Calculated properties

According to HISS, Mg₂Hg₄SeTe₅ (Cm, no. 8) has a theoretical band gap of 1.08 eV.
At the HISS level, wurtzite cadmium selenide (P6₃mc, no. 186) shows a theoretical band gap of 1.93 eV. When it is measured, the band gap is 1.7 eV (bulk).
At the OFR2 level, TaNb3CN (Imm2) shows a theoretical band gap of 0.00 eV.
According to GW (G₀W₀@PBEsol), CdI2-type titanium ditelluride (uniaxial [11̄00] strain of +1%) has a theoretical band gap of 0.00 eV. Measurements on unstrained TiTe2 (P-3m1) find a band gap of 0 eV (metallic, no gap).
According to hybrid DFT (HSE06), ScRuCo2C (P4/mmm) (-2% biaxial strain in the (001) plane) has a theoretical band gap of 0.00 eV.
According to DFT (r2SCAN), LiNaKSb (R3m, no. 160) (in the unit cell of KNaLiAs) has a theoretical band gap of 0.37 eV.
According to hybrid DFT (HSE06), Zn₂CuLaGe (Fmm2, no. 42) has a theoretical band gap of 0.00 eV.
According to HISS, Sc3S2 (R-3m) (-1.2% uniaxial strain along [0001]) has a theoretical band gap of 0.00 eV.
According to EV93, PbCs₂Se₂O₈ (R3̄m, no. 166) (in the unit cell of Rb₂PbSe₂O₈) has a theoretical band gap of 4.15 eV.
According to DFT (PBEsol), Sn₃ScC₃N (Pm, no. 6) (in the unit cell of GaSn₃C₃N) has a theoretical band gap of 1.53 eV.
According to hybrid DFT (HSE06), WSrMg₂O₆ (C2/m, no. 12) (in the unit cell of Cd₂SrWO₆) has a theoretical band gap of 3.68 eV.
At the GW (G₀W₀@PBE) level, YSeCl (F4̄3m, no. 216) shows a theoretical band gap of 3.73 eV.
According to DFT (LDA), AuCu₂La (P4/mmm, no. 123) has a theoretical band gap of 0.00 eV.
At the LDA (VWN) level, CaSrBa₂S₄ (P2/m, no. 10) ([100] axis strained by +2.25%, remaining dimensions unchanged) shows a theoretical band gap of 2.01 eV.
At the MS2 level, Ga₂BP₃ (P3m1, no. 156) (-1.5% biaxial strain parallel to (0001)) shows a theoretical band gap of 1.05 eV.
At the DFT (LDA) level, Ga₂Cr (P6/mmm, no. 191) shows a theoretical band gap of 0.00 eV.
According to DFT (PBEsol), rutile GeO2 (P42/mnm) has a theoretical band gap of 1.57 eV. In experiments on it, the band gap is 4.68 eV (rutile).
According to B3PW91, ordered Cd₀.₇₅Hg₀.₂₅Te (R3m, no. 160) has a theoretical band gap of 1.14 eV. Measurements on Cd0.75Hg0.25Te (alloy, F-43m) find an optical gap of 1.15 eV (film, electrodeposited as x = 0.72, annealed at 300 C with Hg loss, optical absorption).
At the hybrid DFT (HSE06) level, Ti6Nb3NiPd2 (Cmmm) (+2.25% shear strain between [100] and [001]) shows a theoretical band gap of 0.00 eV.
According to OFR2, SnLa₂MgO₆ (R3̄, no. 148) has a theoretical band gap of 4.41 eV.
At the LDA (VWN) level, RhAl (P2/m) shows a theoretical band gap of 0.00 eV.
According to hybrid DFT (HSE06), GeTi₂SiSb₂ (P4̄m2, no. 115) has a theoretical band gap of 0.00 eV.
According to r2SCAN+D3(BJ), Cd3Hg2S5 (R3m) (-3% uniaxial strain along [0001]) has a theoretical band gap of 0.60 eV.
According to TASK, BZO (P6₃/mmc, no. 194) has a theoretical band gap of 4.44 eV. In the lab, BaZrO3 (perovskite, Pm-3m) shows a band gap of 5.0 eV (powder, optical spectroscopy).
According to hybrid DFT (HSE06), HfBaSb₂ (R3̄m, no. 166) has a theoretical band gap of 0.00 eV.
According to r2SCANh, aluminum orthovanadate (F4̄3m, no. 216) has a theoretical band gap of 4.67 eV.
At the hybrid DFT (HSE06) level, InLuB₂O₆ (R3̄, no. 148) (in the unit cell of LuGaB₂O₆) shows a theoretical band gap of 6.55 eV.
According to hybrid DFT (HSE06), Ir₃NbSi₄ (R3, no. 146) has a theoretical band gap of 0.00 eV.
At the DFT (LDA) level, CeIrGa3 (Fmm2) shows a theoretical band gap of 0.00 eV.
According to hybrid DFT (HSE06), In₃Zr₅ (Cmmm, no. 65) (in the unit cell of Ti₅In₃) has a theoretical band gap of 0.00 eV.
According to hybrid DFT (HSE06), Be₂MgS₃ (Cc, no. 9) has a theoretical band gap of 4.13 eV.
At the PBEsol+DMFT level, RuIr3 (I4/mmm) shows a theoretical band gap of 0.00 eV.